Simulation summary

Formula, Space group, Case, Functional, Computed band gap [eV], experimental value
GeBi2Te4, R-3m, "sheet, 2 layers", rVV10, 0.60, bulk GeBi2Te4 (R-3m): band gap 0.18 eV
ordered GeS0.25Se0.5Te0.25, -, sheet, DFT-PBE, 1.11, -
delafossite CuRhO2, R-3m, "(10-10) surface, 5.4 Å film", DFT-PBEsol, 0.00, "CuRhO2 (R-3m): optical gap 1.9 eV (roughly, at an unstated temperature, by diffuse reflectance, on a powder)"
TiWO4, "P21/c, #14", "(001) surface plane, film 7.4 angstroms in thickness", DFT-PBEsol, 0.00, -
OsCa2H6, "Fm-3m, #225", -, PBE0@PBE, 4.84, -
InAl3Ga2P4As2, "Cm, #8", -, PBE0@PBE, 2.86, -
AlCuRu2, "Pmn21, #31", "(100) surface plane, film 6.5 angstroms in thickness", PW91, 0.00, -
In4Se3S, -, sheet, DFT-PBEsol, 1.51, -
CsCl-type cesium hydride, "Pm-3m, #221", -, DFT-HSE06, 3.54, CsH (Fm-3m): band gap 4.4 eV (at zero pressure)
TiO2 (titanium dioxide), -, "(100) film, thickness t ≈ 12 Å", DFT-PBE, 1.75, -
rutile hafnium oxide, "P42/mnm, #136", -, HSE06@PBE, 5.84, HfO2 (phase not stated): band gap 5.8 eV
AlGa2AsSb2, "P3m1, #156", -, DFT (LDA), 0.00, -
WSSe, "Cm, #8", "sheet, 2L", HSE06@PBE, 1.79, "WSSe (P3m1): optical gap 1.9 eV (film, 1 layer, 0 K, photoluminescence)"
cubic barium zirconate, "Pm-3m, #221", -, HSEsol, 4.66, band gap 5.3 eV (cubic perovskite)
MgTe, -, "(10-10) film, about 7 Å thick, with Se for the outermost Te", DFT (LDA), 1.44, -
Al8As3PSb4, R3m, -, mBJ, 1.10, -
wurtzite indium nitride, -, "(11-20) surface plane, film 9.0 angstroms in thickness", r2SCAN0, 1.95, bulk InN (P63mc): band gap 0.67 eV
Sn3Ge5Si4C4, Cm, -, DFT-PBEsol, 0.00, -
PdPtFe2, "P4/mmm, #123", "(110) surface plane, film 3.8 angstroms in thickness", DFT-PBE, 0.00, -
ordered W0.5Mo0.5SSe, "Pm, #6", "sheet, 2L", HSE06@PBE, 1.70, "W0.5Mo0.5SSe (alloy, P63/mmc): optical gap 1.74 eV (nanostructure, UV-Vis absorbance)"
HfSi2 (hafnium disilicide), -, "(001) film, approx. thickness 9 Å, Ti instead of the outermost Hf", DFT-r2SCAN, 0.00, -
AlTh2, "I4/mcm, #140", "(101) surface plane, film 9.0 angstroms in thickness", r2SCAN+SOC, 0.00, "bulk AlTh2 (C16 (Al2Cu type), I4/mcm): band gap 0 eV (a metal, no gap)"
hexagonal lanthanum chloride, "P63/m, #176", "(0001) surface plane, film 6.6 angstroms in thickness", DFT-HSE06, 5.34, "bulk LaCl3 (P63/m): optical gap 6.53 eV (10 K, luminescence excitation spectrum)"
CuPt-type In0.5Al0.5P, -, -, LAK, 2.08, "In0.5Al0.5P (alloy, F-43m): smallest direct gap 2.61 eV (film, 6e+17 carriers per cm³, p-type cladding layer in laser structure, photoreflectance)"